Calculated properties

HSE06@PBE predicts that CuPt-ordered InGaP2 [R3m] has a calculated smallest direct gap of 1.444 eV. In experiments on InGaP2 (R3m), the band gap is 1.8 eV (spontaneously ordered sample, approximate value). GLLB-SC predicts that ScAl2N3 [P3m1] (+3% uniaxial strain along [0001]) has a calculated smallest direct gap of 5.355 eV. HSE06@PBE gives hexagonal GaInO3 a calculated smallest direct gap of 3.372 eV. Measurements on GaInO3 (β-Ga2O3 type, C2/m) find a band gap of 3.3 eV (approximate). GLLB-SC predicts that beta-HGaO2 has a calculated smallest direct gap of 5.751 eV. In experiments on HGaO2 (α, orthorhombic, Pnma), the optical gap is 5.27 eV (direct allowed, sol-gel film on quartz annealed at 300 C, UV-VIS absorption). HSE06@PBE predicts that cubic perovskite CsHgF3 [Pm-3m] has a calculated smallest direct gap of 5.045 eV. HSE gives zinc blende GaP a calculated smallest direct gap of 2.884 eV. Experiment gives it a smallest direct gap of 2.78 eV (E0 end point of the alloy series). PBE0 predicts that AgBr [F-43m] has a calculated smallest direct gap of 2.611 eV. Experimentally, AgBr (phase not stated) has a smallest direct gap of 4.44 eV (4.2 K, exciton peak plus binding energy, optical absorption). HSE06@PBE predicts that GaBP2 [R3m] has a calculated smallest direct gap of 2.100 eV. HSE06@PBE predicts that La2O2Te [I4/mmm] (+4.5% biaxial strain in the (001) plane) has a calculated smallest direct gap of 3.235 eV. GGA-PBE gives AlBN2 [R3m] ((11-20) plane strained biaxially by -1%) a calculated smallest direct gap of 3.925 eV. HSE gives 2H-GaCuO2 a calculated smallest direct gap of 3.811 eV. In the lab, GaCuO2 (Pna21) shows an optical gap of 1.47 eV (at an unstated temperature, by diffuse reflectance, on a powder). GW (G0W0 from LDA) gives cubic TaKO3 ((001) plane strained biaxially by -3.6%) a calculated smallest direct gap of 4.372 eV. Measurements on unstrained TaKO3 (Pm-3m) find a smallest direct gap of 4.35 eV (single crystal, spectroscopic ellipsometry). GGA-PBEsol gives wurtzite ZnO [P6_3mc] (at 4 gigapascals) a calculated smallest direct gap of 0.758 eV. Experimentally, ZnO (wurtzite, P63mc) at ambient pressure has a band gap of 3.37 eV (bulk). HSE06@PBE gives B2AsSb [R3m] (at 4 gigapascals) a calculated smallest direct gap of 2.330 eV. r²SCAN predicts that wurtzite ZnSe has a calculated smallest direct gap of 1.914 eV. In the lab, it shows a band gap of 2.8 eV (wurtzite, 300 K, direct). GGA-PBEsol predicts that InNaO2 [R-3m] (-2.25% [0001] uniaxial strain, lateral dimensions fixed) has a calculated smallest direct gap of 2.208 eV. In experiments on unstrained InNaO2 (R-3m), the band gap is 3.9 eV (powder).